DFT results

Mn₃Au₁₁ (space group C2/m, #12)
functional: r2SCAN
ΔHf: -0.21 eV/atom

BaPt2Bi (space group P63/mmc)
functional: r2SCAN
ΔHf: -0.60 eV/atom

CeCu₃Ru₄O₁₂ (space group Im-3, #204)
functional: r²SCAN+U
ΔHf: -1.47 eV/atom

Na₅Mn₆As₆ (space group Cmm2, #35)
functional: PBE
ΔHf: -0.36 eV/atom

CaIrSi (space group Pnma, #62)
functional: r2SCAN
ΔHf: -0.85 eV/atom

Sr2BC2N2(CN) (space group Cm)
functional: r2SCAN
ΔHf: -0.40 eV/atom

LuAl(BO3)2 (space group R-3)
functional: r2SCAN
ΔHf: -3.15 eV/atom

orthorhombic Fe₃B
functional: r2SCAN
ΔHf: -0.16 eV/atom

NiMn₂Fe₂Se₅ (space group C2, #5)
functional: r2SCAN
ΔHf: -0.53 eV/atom

ZnZr(BO3)2 (space group R-3)
functional: PBE
ΔHf: -2.48 eV/atom

MnC₃S (space group C2/m, #12)
functional: r2SCAN
ΔHf: -0.39 eV/atom

MnSi₂P₄ (space group Cm, #8)
functional: PBE
ΔHf: -0.23 eV/atom

LaTcRh2Ga2 (space group Cmmm)
functional: r2SCAN
ΔHf: -0.58 eV/atom

Hf4CuZn2 (space group Cmmm)
functional: r2SCAN
ΔHf: -0.14 eV/atom

BaPt₃ZnAl₄ (space group Cmcm, #63)
functional: r²SCAN+rVV10
ΔHf: -0.90 eV/atom

Ag₂MnTeO₆ (space group R3, #146)
functional: r²SCAN+U
ΔHf: -1.12 eV/atom

Sr₃Mn₃Mo₂O₁₂ (space group P1, #1)
functional: r²SCAN+U
ΔHf: -2.47 eV/atom

NaOH (space group Ama2)
functional: r²SCAN+D3
ΔHf: -1.47 eV/atom
expt.: NaOH (crystalline II): formation enthalpy = -1.4742 eV/atom (298 K)

CdSi₄P₄Cl₂ (space group P-3m1, #164)
functional: r2SCAN
ΔHf: -0.48 eV/atom

Cr₂O₃ (space group Pccn, #56)
functional: r²SCAN+U
ΔHf: -2.21 eV/atom
expt.: Cr2O3 (R-3c): formation enthalpy = -1139.7 kJ/mol, or -2.3624 eV/atom (298 K)

HfTe5 (space group Cmcm)
functional: r²SCAN+rVV10
ΔHf: -0.50 eV/atom

NbS4 (space group Ibam)
functional: HSEsol
ΔHf: -0.80 eV/atom

α-TiPt
functional: PBE
ΔHf: -0.93 eV/atom

CsBrF₄ (space group I4/mcm, #140)
functional: PBE
ΔHf: -1.69 eV/atom

CeMo₃Ru₃B₅ (space group P-6, #174)
functional: r2SCAN
ΔHf: -0.21 eV/atom

CaMgPb (space group F-43m, #216)
functional: r2SCAN
ΔHf: -0.50 eV/atom

LuRhO₃ (space group Pnma, #62)
functional: r²SCAN+rVV10
ΔHf: -2.47 eV/atom
expt.: formation enthalpy = -1180 kJ/mol (at 298 K, by a solid-electrolyte electrochemical cell)

LiSmO2 (space group P21/c)
functional: r2SCAN
ΔHf: -3.08 eV/atom

TaCo₄P₃ (space group Imm2, #44)
functional: r2SCAN
ΔHf: -0.41 eV/atom

LiSc₂Al₂Si₂ (space group C2/m, #12)
functional: PBE
ΔHf: -0.49 eV/atom

CaLuCuS₃ (space group Cmcm, #63)
functional: HSEsol
ΔHf: -1.86 eV/atom

Na₇NbSiSe₈ (space group P1, #1)
functional: HSE06
ΔHf: -1.07 eV/atom